MgZr2C (R3m) | MACE-MPA-0 (machine-learned potential) | average volume per atom: 18.9 Å³ per atom
SrCuGe (P6_3/mmc), +0.8% biaxial strain in the (11-20) plane | hybrid DFT (HSE06) | average volume per atom: 24.1 Å³ per atom
V2B3 (Cmcm) | MACE-MPA-0 (machine-learned potential) | average volume per atom: 8.4 Å³ per atom; vs measured: volume = 8.41 Å³/atom (diffraction)
Sc2S3 (C2/m) | optB88-vdW | average volume per atom: 20.8 Å³ per atom
BaSr3O4 (Pm-3m), -2% biaxial strain in the (001) plane | LDA+SOC | average volume per atom: 16.8 Å³ per atom
Sr2Sc2O5 (C2/m), at 5 GPa | DFT-PBEsol | average volume per atom: 13.3 Å³ per atom
CaCdH2O2F2 (Pm) | r²SCAN+D3(BJ)-ATM | average volume per atom: 11.7 Å³ per atom
Ag2Zn3Al3 (R32) | PET-OMAD-S (machine-learned potential) | average volume per atom: 15.6 Å³ per atom
Sc2IrAg (P4/mmm) | hybrid DFT (HSE06) | average volume per atom: 18.0 Å³ per atom
B2PN (R3m) | DFT (r2SCAN) | average volume per atom: 8.8 Å³ per atom
SrCo2Ga2 (I4/mmm) | hybrid DFT (HSE06) | average volume per atom: 18.0 Å³ per atom
Al3BP4 (P-4m2) | DFT (r2SCAN) | average volume per atom: 18.2 Å³ per atom
TiSiC2 (P-4m2), -0.5% uniaxial strain along [110] | PET-MAD-S 1.6 (machine-learned potential) | average volume per atom: 11.7 Å³ per atom
Rb2ScInI4Br2 (P-1) | DFT (r2SCAN) | average volume per atom: 42.2 Å³ per atom
MgScIrPb (F-43m) | MS0 | average volume per atom: 18.4 Å³ per atom
InGa4N2As3 (R3m), at 1.5 GPa | hybrid DFT (HSE06) | average volume per atom: 18.6 Å³ per atom